Simulation summary

Ge2N2O (Cmc21), -0.8% biaxial strain in the (001) plane
functional: PET-OMat-S (machine-learned potential)
volume: 14.1 Å³ per atom
observed: unstrained Ge2N2O (Cmc21): volume 13.68 Å³/atom (diffraction)

antiperovskite La3InN
functional: optB88-vdW
volume: 27.6 Å³ per atom
observed: volume 26.96 Å³/atom (diffraction)

trigonal MoWAl2N4 (P3m1, no. 156)
functional: DFT-PBEsol
volume: 11.0 Å³ per atom

MgCd3O4 (Pm)
functional: SevenNet-l3i5 (machine-learned potential)
volume: 15.8 Å³ per atom